First-principles data

At the mBEEF level, Ho₂Fe₆BC₃ in No. 187 (remark: doubtful: the cells may be in different spin or electronic states, so their differences needn't come from the stated change) shows an electronic density of states near the Fermi level (within about 0.4 eV) of 0.905 states/eV per atom.
According to r²SCAN, a cesium-for-barium substitution in BaY₂O₄ in No. 227 (1 of 8 replaced) has a ΔE_sub of 5.38 eV.
According to PBEsol, neutral boron on the platinum site (12-fold site) in LaPt₃B in No. 6 (30-atom simulation cell) has an electronic density of states near the Fermi level (within about 0.4 eV) of 0.303 states/eV per atom.
According to r²SCAN, the (11-20) surface of W4Mo3 in R3m (8.9 Å film) has a surface energy σ of 3.33 J/m².
At the MACE-MPA-0 (machine-learned potential) level, Hf₅CuZn₄(110) in No. 123 (9.2 Å slab) shows a surface energy σ of 1.60 J/m².
At the HSE06 level, Cs₂AgRhF₆ in No. 225 shows an E_f of -2.20 eV per atom.
According to BEEF-vdW, Nb₄W₂Co₈CuAg in No. 69 (remark: doubtful: it includes the strain energy of another functional's geometry) has an E_f of 0.12 eV per atom.
According to SOGGA, CoAl₆Ge₂(10-10) in No. 189 (17.2 Å slab) has an electronic density of states near the Fermi level (within about 0.2 eV) of 0.305 states/eV per atom.
At the LDA level, neutral antimony on the titanium site (site 1 of 2) in Ti₄SiC₂Sb in No. 187 (vs. pure elements, 32 atoms/cell) (remark: doubtful: it includes the strain energy of another functional's geometry) shows an E_form of 4.73 eV.
At the r²SCAN level, HgZnTe₂ in No. 1 shows a unit-cell parameter a of 4.461 Å, a cell parameter along the b axis of 7.351 Å and a lattice parameter c of 11.87 Å.
At the revPBE0 level, a silver-for-germanium substitution in ilmenite-type ZnGeO₃ in No. 148 (1 of 8 replaced) (remark: doubtful: the run may have ended in a false, metastable or unconverged electronic or spin state) shows a computed largest eigenvalue gap in the neighborhood of the Fermi level of 1.546 eV and a computed ε(lowest unoccupied) − ε(highest occupied) of 0.000 eV.
According to r²SCAN, a boron-for-sulfur substitution in NaCl-type ScS (1 of 16 replaced) has an electronic density of states near the Fermi level (within about 0.4 eV) of 0.507 states/eV per atom.
At the r²SCAN level, Hf₅MoFe₄(110) in No. 123 (6.6 Å slab) shows a workfunction of 4.49 eV.
According to HSE06, a phosphorus-for-nitrogen substitution (next to 4 Al) in ScAl₃N₄ in No. 38 (1 of 32 replaced) has a computed largest eigenvalue gap in the neighborhood of the Fermi level of 3.341 eV and a computed ε(lowest unoccupied) − ε(highest occupied) of 3.341 eV.
At the r²SCAN level, a titanium-for-hafnium substitution in HfCoGe₂ in No. 129 (1 of 8 replaced) shows an electronic density of states near the Fermi level (within about 0.4 eV) of 0.484 states/eV per atom.
According to HSE06, a neutral silver monovacancy (site 4 of 5) in Ag₁₂Zn₃Ga in No. 123 (32-atom simulation cell) has an electronic density of states near the Fermi level (within about 0.4 eV) of 0.242 states/eV per atom.
According to HSE06, a neutral aluminum monovacancy in SrAg₂Al₃ in No. 191 (vs. pure elements, 36 atoms/cell) (remark: doubtful: it includes the strain energy of another functional's geometry) has an E_form of 1.32 eV.
At the HSE06 level, Ti3Ir2NiInAl2 in Amm2 (remark: doubtful: it includes the strain energy of another functional's geometry) shows an E_f of -0.83 eV per atom.
At the PBEsol level, Ti₃B₄(010) in No. 71 (4.8 Å slab) shows an electronic density of states near the Fermi level (within about 0.2 eV) of 0.716 states/eV per atom.
At the HSE06 level, BaAg2SnSe3Te in P1 shows a computed ε(lowest unoccupied) − ε(highest occupied) of 0.565 eV.
At the PBEsol level, an indium-for-silicon substitution (next to 4 Hf and 4 Si) in HfSi₂ in No. 15 (1 of 20 replaced) shows an electronic density of states near the Fermi level (within about 0.4 eV) of 0.232 states/eV per atom.
At the BLYP level, VCrFeSi in F-43m shows a magnetization M of 0.24 μB per atom.
At the HSE06 level, the (10-10) surface of Hf2ZrMo3N6 in P-62m (4.4 Å film) shows an electronic density of states near the Fermi level (within about 0.2 eV) of 0.372 states/eV per atom.
At the HSE06 level, a silicon-for-gallium substitution in Na₃GaI₄ in No. 139 (1 of 4 replaced) (remark: doubtful) shows a ΔE_sub of 3.17 eV.
According to r²SCAN, Pt substituting for Na in RbNaS in P4/nmm (1 in 8) has a total magnetization of the cell of 1 Bohr magnetons and a maximum spin magnetic moment on a single atom of 0.531 Bohr magnetons.
At the r²SCAN level, BaAg₂HfSe₄(001) in No. 23 (8.5 Å slab) shows an ionization energy of 5.59 eV.
At the LDA level, CsVSe₂ in No. 15 shows a magnetization M of 0.17 μB per atom.
At the AM05 level, neutral potassium on the sodium site in KNaLi₂S₂ in No. 99 (vs. pure elements, 24 atoms/cell) (remark: doubtful: it includes the strain energy of another functional's geometry) shows an E_form of -0.23 eV.
According to GW (G0W0 from r²SCAN), a phosphorus-for-oxygen substitution in Li₅AuO₄ in No. 12 (1 of 16 replaced) has a computed largest eigenvalue gap in the neighborhood of the Fermi level of 2.101 eV and a computed ε(lowest unoccupied) − ε(highest occupied) of 2.101 eV.
According to HSE06, neutral strontium on the barium site in Ba₂SrNBi in No. 123 (30-atom simulation cell) has a computed ε(lowest unoccupied) − ε(highest occupied) of 0.280 eV.
At the TPSS level, BeOsSi(110) in No. 107 (10.5 Å slab) (remark: doubtful: it includes the strain energy of another functional's geometry) shows a surface energy σ of 2.41 J/m².
When CoPtF6 (R-3) is measured, the volume is 12.46 Å³/atom (diffraction). At the MACE-MPA-0 (machine-learned potential) level, CoPtF₆ in No. 148 shows a V/N of 13.7 Å3/atom.